DFT results

ZnCd₄SeTe₄ [#119], neutral cadmium-on-tellurium antisite (next to 2 Cd and 2 Zn), 30-atom simulation cell by optB88-vdW (remark: doubtful) => theoretical widest band gap in the vicinity of the Fermi level 0.258 eV
PdCs₂I₂Cl₄ [#139], strontium replacing cesium, 1 in every 8 substituted by r2SCAN+D3(BJ) => theoretical widest band gap in the vicinity of the Fermi level 0.673 eV, theoretical highest occupied to lowest unoccupied eigenvalue gap 0.000 eV
InGaAlP3 [P21], neutral P vacancy (next to 1 Al, 2 Ga and 1 In), 24-atom cell by DD-r2SCANH => theoretical widest band gap in the vicinity of the Fermi level 0.896 eV, theoretical highest occupied to lowest unoccupied eigenvalue gap 0.000 eV
BeGePAs [#24], bismuth replacing phosphorus, 1 in every 16 substituted by HISS => theoretical widest band gap in the vicinity of the Fermi level 1.568 eV, theoretical highest occupied to lowest unoccupied eigenvalue gap 1.568 eV
potassium dititanate (K₂Ti₂O₅) [#12], phosphorus replacing oxygen (next to 1 Ti), 1 in every 20 substituted by r2SCAN+D3(BJ) => theoretical widest band gap in the vicinity of the Fermi level 1.174 eV, theoretical highest occupied to lowest unoccupied eigenvalue gap 0.811 eV
InCu₂BS₄ [#82], antimony replacing sulfur, 1 in every 20 substituted by GGA-PBEsol => theoretical widest band gap in the vicinity of the Fermi level 0.667 eV, theoretical highest occupied to lowest unoccupied eigenvalue gap 0.000 eV
Mg₄RbSb₃ [#123] by HISS => theoretical widest band gap in the vicinity of the Fermi level 1.518 eV, theoretical highest occupied to lowest unoccupied eigenvalue gap 1.518 eV
ZnCd₅S₃Te₃ [#8], neutral interstitial cadmium, 36-atom simulation cell by HSE (remark: doubtful) => theoretical widest band gap in the vicinity of the Fermi level 0.477 eV, total spin magnetic moment of the cell 0.250 μB, largest on-site spin moment 0.054 μB
Ca₂GeS₄ [#4], neutral calcium monovacancy (site 1 of 2), 28-atom simulation cell by GGA-PBEsol => theoretical widest band gap in the vicinity of the Fermi level 2.057 eV, theoretical highest occupied to lowest unoccupied eigenvalue gap 2.057 eV
HfGe₄SiN₈ [#160], oxygen replacing nitrogen (next to 1 Si), 1 in every 32 substituted by HSE => theoretical widest band gap in the vicinity of the Fermi level 2.517 eV, theoretical highest occupied to lowest unoccupied eigenvalue gap 0.000 eV
CaGeTe₂ [#6], boron replacing germanium, 1 in every 8 substituted by PBEsol0 (remark: doubtful) => theoretical widest band gap in the vicinity of the Fermi level 0.936 eV
AlBAs2 [R3m], neutral Al vacancy (site 2 of 2), 72-atom cell by HSE => theoretical widest band gap in the vicinity of the Fermi level 0.795 eV, theoretical highest occupied to lowest unoccupied eigenvalue gap 0.000 eV
Al₄GaAs₂Sb₃ [#160] by B1WC => theoretical widest band gap in the vicinity of the Fermi level 1.017 eV, theoretical highest occupied to lowest unoccupied eigenvalue gap 1.017 eV
V₂FeAg₂KO₈ [#147], neutral potassium-on-silver antisite, 42-atom simulation cell by r²SCAN (remark: not the ground state) => theoretical widest band gap in the vicinity of the Fermi level 1.596 eV, theoretical highest occupied to lowest unoccupied eigenvalue gap 1.596 eV
FeLa₂LiO₆ [#148], sulfur replacing oxygen, 1 in every 24 substituted by HSE (remark: not the ground state) => theoretical widest band gap in the vicinity of the Fermi level 2.047 eV, theoretical highest occupied to lowest unoccupied eigenvalue gap 2.047 eV, total spin magnetic moment of the cell 12 μB, largest on-site spin moment 2.791 μB
stannous chloride (SnCl₂) [#12], neutral chlorine monovacancy (site 2 of 3), 27-atom simulation cell by r2SCAN+rVV10 => theoretical widest band gap in the vicinity of the Fermi level 1.049 eV, theoretical highest occupied to lowest unoccupied eigenvalue gap 0.700 eV [measured: undoped SnCl2 (Pnma): band gap 3.9 eV]
germanium disulfide (GeS₂) [#137] by HSE06+D3(BJ) => theoretical widest band gap in the vicinity of the Fermi level 2.365 eV, theoretical highest occupied to lowest unoccupied eigenvalue gap 2.365 eV [measured: GeS2 (phase not stated): band gap 3.4 eV]
double perovskite strontium aluminum niobate, nickel replacing niobium, 1 in every 4 substituted by TM => theoretical widest band gap in the vicinity of the Fermi level 1.627 eV, theoretical highest occupied to lowest unoccupied eigenvalue gap 0.000 eV
Cd₆S₄SeTe [#1], indium replacing cadmium (next to 2 S, 1 Se and 1 Te), 1 in every 12 substituted by HSE => theoretical widest band gap in the vicinity of the Fermi level 0.880 eV, theoretical highest occupied to lowest unoccupied eigenvalue gap 0.000 eV
Ge3Si3N8 [P3], Sn substituting for Ge (site 1 of 2), 1 in 6 by GGA-PBEsol => theoretical widest band gap in the vicinity of the Fermi level 3.038 eV, theoretical highest occupied to lowest unoccupied eigenvalue gap 3.038 eV
VKS₂O₈ [#148] by r²SCAN => theoretical widest band gap in the vicinity of the Fermi level 1.880 eV, theoretical highest occupied to lowest unoccupied eigenvalue gap 0.997 eV
SnGe₃Si₂N₈ [#166], boron replacing silicon, 1 in every 4 substituted by DD-RSH-CAM => theoretical widest band gap in the vicinity of the Fermi level 1.694 eV, theoretical highest occupied to lowest unoccupied eigenvalue gap 0.564 eV, total spin magnetic moment of the cell 1 μB, largest on-site spin moment 0.586 μB
InBi₃O₆ [#148] by evGW0@r2SCAN => theoretical widest band gap in the vicinity of the Fermi level 3.335 eV, theoretical highest occupied to lowest unoccupied eigenvalue gap 3.335 eV
Al₂AgLiS₄ [#82], neutral interstitial aluminum, 32-atom simulation cell by HSE => theoretical widest band gap in the vicinity of the Fermi level 1.647 eV, theoretical highest occupied to lowest unoccupied eigenvalue gap 0.000 eV
strontium orthostannate (Sr₂SnO₄) [#55], germanium replacing tin, 1 in every 4 substituted by B3PW91 => theoretical widest band gap in the vicinity of the Fermi level 4.197 eV, theoretical highest occupied to lowest unoccupied eigenvalue gap 4.197 eV [measured: undoped Sr2SnO4 (Cmce): optical gap 4.6 eV (roughly, at an unstated temperature, by optical absorption)]
Zn₃Cd₄S₄Se₃ [#160], neutral interstitial zinc, 42-atom simulation cell by HSE (remark: doubtful) => theoretical widest band gap in the vicinity of the Fermi level 0.828 eV
mercury telluride (HgTe) [#216], phosphorus replacing mercury, 1 in every 16 substituted by HSE => theoretical widest band gap in the vicinity of the Fermi level 0.637 eV, theoretical highest occupied to lowest unoccupied eigenvalue gap 0.000 eV [measured: undoped HgTe (F-43m): band gap 0 eV (a semimetal, at an unstated temperature)]
wolframite-type gallium tantalate by r²SCAN => theoretical widest band gap in the vicinity of the Fermi level 4.088 eV, theoretical highest occupied to lowest unoccupied eigenvalue gap 4.088 eV [measured: band gap 4.61 eV (powder, diffuse reflectance)]
AlGa₄P₄As [#119], neutral aluminum-on-phosphorus antisite (next to 2 Al and 2 Ga), 50-atom simulation cell by r²SCAN => theoretical widest band gap in the vicinity of the Fermi level 0.680 eV, theoretical highest occupied to lowest unoccupied eigenvalue gap 0.206 eV
CdMgTe₂ [#31] by HSE => theoretical widest band gap in the vicinity of the Fermi level 2.289 eV, theoretical highest occupied to lowest unoccupied eigenvalue gap 2.289 eV
CdMgSSe [#8], neutral interstitial cadmium, 36-atom simulation cell by mBEEF => theoretical widest band gap in the vicinity of the Fermi level 1.477 eV, theoretical highest occupied to lowest unoccupied eigenvalue gap 1.094 eV
calcite-type aluminum orthoborate by GGA-PBEsol => theoretical widest band gap in the vicinity of the Fermi level 5.757 eV, theoretical highest occupied to lowest unoccupied eigenvalue gap 5.757 eV